Computed values

1. Al1 Ir1 Ru1 Ti1 (space group P4mm, No. 99), uniaxially strained by -1.5% along [001]: DFT-PBE average volume per atom 14.1 Å3/atom
2. Ga1 In1 O6 Sc2 (space group R3, No. 146), R3 configuration, 12% heteroatomic pairs: MACE-MPA-0 (machine-learned potential) average volume per atom 11.8 Å3/atom
3. Mo1 S9 Te2 (space group Cmmm, No. 65): DFT-PBE average volume per atom 28.6 Å3/atom
4. Pb2CGe (space group P3m1): PET-OMat-S (machine-learned potential) average volume per atom 26.0 Å3/atom
5. NbN (space group P63mc): DFT-PBEsol average volume per atom 12.8 Å3/atom [experimental value: NbN (Fm-3m): volume 10.52 Å³/atom (diffraction)]
6. Sn2SiGe3 (space group Imm2), +1% biaxial strain in the (001) plane: GFN1-xTB (tight binding) average volume per atom 26.6 Å3/atom
7. B2 CdAu (space group Pm-3m): MACE-MPA-0 (machine-learned potential) average volume per atom 19.4 Å3/atom [experimental value: volume 18.30 Å³/atom (diffraction)]
8. cobalt triantimonide skutterudite, uniaxially strained by +1.5% along [111]: MACE-MPA-0 (machine-learned potential) average volume per atom 23.9 Å3/atom [experimental value: unstrained CoSb3 (Im-3): volume 23.05 Å³/atom (diffraction)]
9. Ba2 O6 Ti1 Zr1 (space group P4/mmm, No. 123), (110) in-plane biaxial strain of -1.6%: DFT-PBE average volume per atom 13.8 Å3/atom
10. Li2 Nb1 Se2 (space group P4̄m2, No. 115), P4̄m2 configuration, 67% heteroatomic pairs: SevenNet-0 (machine-learned potential) average volume per atom 21.6 Å3/atom
11. La2Ag4ZnGa (space group R-3m): DFT-PBE average volume per atom 22.9 Å3/atom
12. Cu2 Mg1 O4 (space group I4₁/a, No. 88), pressurized to 1.5 GPa: WC average volume per atom 9.6 Å3/atom
13. hexagonal lanthanum sesquioxide: WC average volume per atom 16.0 Å3/atom [experimental value: La2O3 (Ia-3): volume 18.62 Å³/atom (diffraction)]
14. Mg1 O2 Zn1 (space group R3m, No. 160), pressurized to 8 GPa: PET-MAD-S 1.6+D3(BJ) (machine-learned potential) average volume per atom 11.1 Å3/atom
15. Al2 Ga1 In1 O6 (space group R3, No. 146): DFT-PBEsol average volume per atom 9.8 Å3/atom
16. TiTaW6 (space group Pmmm), +1.6% biaxial strain in the (001) plane: DFT-r2SCAN average volume per atom 16.4 Å3/atom
17. Ga3 P5 Sb2 (space group I4̄m2, No. 119): DFT-PBE average volume per atom 23.9 Å3/atom
18. Al3 Mo2 (space group Fmmm, No. 69): DFT-PBE average volume per atom 16.0 Å3/atom
19. C2 Ge1 Si2 (space group R3m, No. 160), pressurized to 1.5 GPa: rev-vdW-DF2 average volume per atom 12.5 Å3/atom
20. As1 Ga1 In2 Sb2 (space group Imm2, No. 44): DFT-PBE average volume per atom 32.2 Å3/atom
21. Ni2SbAsO6 (space group Cmcm): PBE+U average volume per atom 13.1 Å3/atom
22. HfZr2TiSi4 (space group Pmm2), at 12 GPa: r2SCAN+rVV10 average volume per atom 15.5 Å3/atom
23. La1 Os3 Si2 (space group P6/mmm, No. 191): SevenNet-l3i5 (machine-learned potential) average volume per atom 17.3 Å3/atom
24. C2 Cd2 Fe3 Ni3 (space group P4mm, No. 99): PET-OMat-S (machine-learned potential) average volume per atom 11.5 Å3/atom